| Crystal | Symmetry | System | Method | Result | observed |
|---|---|---|---|---|---|
| TaSi₂N₄ | P6₃/mmc | no spin | r²SCAN | mean atomic volume 10.8 Å^3/atom | - |
| Bi₇La₇CaTeO₃₂ | P1 | - | r²SCAN | mean atomic volume 14.6 Å^3/atom | - |
| Be₃Pd₄Si | Im3̄m | - | r²SCAN | mean atomic volume 11.9 Å^3/atom | - |
| W₃InO₆ | P1̄ | - | r²SCAN | E_form -1.73 eV atom⁻¹ | - |
| Cs4Zn3As2S2 | C2/m | - | HSE06+D3 | magnetic moment per atom 0.00 Bohr magnetons per atom | - |
| vanadium(V) fluoride | I4 | - | r2SCAN+rVV10 | mean atomic volume 12.8 Å^3/atom | VF5 (Pnma): volume = 14.16 Å³/atom (diffraction) |
| In₂₁Li₁₇O₄₀ | Cm | - | r²SCAN | B0 110 GPa | - |
| Ni₃Zn₂O₈ | R3̄m | - | r2SCAN+U | magnetic moment per atom 0.00 Bohr magnetons per atom | - |